DFT results

formula	space group	case	functional	result	measured
lithium metagermanate (Li₂GeO₃)	Cmc2₁	(010) in-plane biaxial strain of +1%	DFT (r2SCAN)	lowest optical-branch frequency at the BZ center (negative for an imaginary mode) 154.8 1/cm	-
dicalcium stannate (Ca₂SnO₄)	Pbam	-	DFT (r2SCAN)	V/N 13.1 Å^3/atom	volume 13.02 Å³/atom (diffraction)
Ta2AsP	Imm2	+2.25% uniaxial strain along [100], other dimensions held	DFT (PBE)	calculated band gap Eg 0.00 eV	-
NaLi₅P₂	P3m1	(0001) in-plane biaxial strain of -2%	GW (G₀W₀@PBE)	calculated lowest direct band-gap energy E_dir 2.330 eV	-